{"formula": "Zn3NCl2I", "sg": "Pm, #6", "xc": "HSE", "calculated minimum direct energy gap [eV]": 2.523}
{"formula": "AlSbO4", "sg": "P2/c, #13", "case": "same cell size and shape as AlVO4", "xc": "DD-RSH-CAM+SOC", "calculated minimum direct energy gap [eV]": 7.186}
{"formula": "delafossite AgInO2", "case": "+2.4% axial strain in the [1-100] direction", "observed": "unstrained AgInO2 (3-layer polytype, R-3m): smallest direct gap = 3.0 eV (powder, diffuse reflectance)", "xc": "QSGW", "calculated minimum direct energy gap [eV]": 3.376}
{"formula": "Ga2Al2As3Sb", "sg": "Fmm2, #42", "xc": "HSE", "calculated minimum direct energy gap [eV]": 1.466}
{"formula": "ScSbO4", "sg": "Cmmm", "case": "-1% biaxial strain in the (010) plane", "xc": "HSE", "calculated minimum direct energy gap [eV]": 3.614}
{"formula": "Li2MgZnBi2", "sg": "P-4m2, #115", "xc": "HSE", "calculated minimum direct energy gap [eV]": 0.334}
{"formula": "NaLi3B2F10", "sg": "C2/m, #12", "case": "biaxially strained by +1% in the (001) plane", "xc": "HSE", "calculated minimum direct energy gap [eV]": 9.570, "ΔE vs. the undeformed cell [meV atom⁻¹]": 0.607, "avg. in-plane stress (+ = tension) [GPa]": 0.876}
{"formula": "ordered MgAs0.5P3.5", "sg": "P1, #1", "case": "biaxially strained by -2% in the (001) plane", "xc": "LDA", "remark": "doubtful: the gap is so narrow that the bands may be crossed or inverted", "calculated minimum direct energy gap [eV]": 0.328}
{"formula": "Ba2AuP", "sg": "Fm-3m, #225", "xc": "B1WC", "calculated minimum direct energy gap [eV]": 1.450}
{"formula": "YNbO4", "sg": "I41/amd, #141", "case": "+1.5% shear, axes [100] and [001]", "observed": "unstrained YNbO4 (C2/c): optical gap = 4.3 eV (luminescence excitation spectrum)", "xc": "rev-vdW-DF2", "calculated minimum direct energy gap [eV]": 4.108}
{"formula": "LiBeZrAu", "sg": "F-43m, #216", "xc": "r²SCANh", "calculated minimum direct energy gap [eV]": 1.532}
{"formula": "CaMgO2", "sg": "Pmmn, #59", "case": "biaxially strained by +0.8% in the (001) plane", "xc": "BLYP", "calculated minimum direct energy gap [eV]": 4.139}
{"formula": "ilmenite-type ZnSnO3", "sg": "R-3, #148", "case": "+1.2% axial strain in the [0001] direction", "observed": "unstrained ZnSnO3 (R-3): band gap = 3.7 eV (powder, optical absorption)", "xc": "HISS", "calculated minimum direct energy gap [eV]": 4.710, "ΔE vs. the undeformed cell [meV atom⁻¹]": 1.011, "tension-positive uniaxial stress [GPa]": 2.396}
{"formula": "SrS2", "sg": "Immm", "xc": "PBE0-1/3", "calculated minimum direct energy gap [eV]": 4.149}
{"formula": "ordered Mg0.5Zn0.5O", "sg": "P4/nmm, #129", "observed": "Mg0.5Zn0.5O (alloy, P63mc): band gap = 4.5 eV (film)", "xc": "GGA-PBEsol", "calculated minimum direct energy gap [eV]": 3.031}
{"formula": "Cs2AgAuTe2", "sg": "P-6m2, #187", "case": "+1% axial strain in the [0001] direction", "xc": "r²SCAN50", "calculated minimum direct energy gap [eV]": 2.646, "ΔE vs. the undeformed cell [meV atom⁻¹]": 0.380, "tension-positive uniaxial stress [GPa]": 0.336}
{"formula": "GaAl2AsP2", "sg": "Cm, #8", "xc": "PBEsol+D3(BJ)", "calculated minimum direct energy gap [eV]": 1.615}
{"formula": "Na3HF2", "sg": "Immm, #71", "case": "+0.8% axial strain in the [001] direction", "xc": "evGW0@r²SCAN", "calculated minimum direct energy gap [eV]": 9.648}
{"formula": "CaV2O6", "sg": "C2/m, #12", "case": "biaxially strained by -3% in the (001) plane", "xc": "RS-DDH", "calculated minimum direct energy gap [eV]": 5.460}
{"formula": "Ca6SnO8", "sg": "Fm-3m", "xc": "r²SCAN", "calculated minimum direct energy gap [eV]": 3.838}
{"formula": "MgHgZnSe3", "sg": "P3m1, #156", "case": "biaxially strained by -3% in the (11-20) plane", "xc": "HSE", "calculated minimum direct energy gap [eV]": 1.168, "ΔE vs. the undeformed cell [meV atom⁻¹]": 12.82, "avg. in-plane stress (+ = tension) [GPa]": -2.581}
{"formula": "Na3ScO3", "sg": "Pm-3m, #221", "xc": "r²SCAN0", "calculated minimum direct energy gap [eV]": 4.623}
{"formula": "ZnTiN2", "sg": "I-42d, #122", "case": "+1.12% shear, axes [001] and [100]", "xc": "r²SCAN", "calculated minimum direct energy gap [eV]": 2.850}
{"formula": "HgZnSeS", "sg": "Cc, #9", "case": "+1.2% axial strain in the [010] direction", "xc": "HSE", "calculated minimum direct energy gap [eV]": 1.184, "ΔE vs. the undeformed cell [meV atom⁻¹]": 0.712, "tension-positive uniaxial stress [GPa]": 0.788}
{"formula": "Pb2CdI6", "sg": "P-31m, #162", "xc": "HSE06+D3", "calculated minimum direct energy gap [eV]": 3.302}
{"formula": "Sn2TiSiO6", "sg": "R3, #146", "case": "same cell size and shape as Sn2HfSiO6", "xc": "HSE", "calculated minimum direct energy gap [eV]": 2.353}
{"formula": "AlGa2P2Sb", "sg": "Cm", "xc": "QSGW", "calculated minimum direct energy gap [eV]": 1.789}
{"formula": "In5P3AsSb", "sg": "Cm", "case": "+2.25% biaxial strain in the (001) plane, other dimensions held", "xc": "GW (G0W0@HSE06)", "calculated minimum direct energy gap [eV]": 0.513}
{"formula": "CsMgAgSe2", "sg": "Cmme, #67", "case": "same cell size and shape as CsMgAgS2", "xc": "r²SCAN", "calculated minimum direct energy gap [eV]": 2.579}
{"formula": "ZrSn2Se6", "sg": "C2/m, #12", "xc": "r²SCAN+rVV10", "calculated minimum direct energy gap [eV]": 0.608}
{"formula": "B2NP", "sg": "Pmn21", "case": "at 12 GPa", "xc": "HSE", "calculated minimum direct energy gap [eV]": 1.573}
{"formula": "In4P2BiSb", "sg": "P-4m2, #115", "xc": "HISS", "calculated minimum direct energy gap [eV]": 0.240}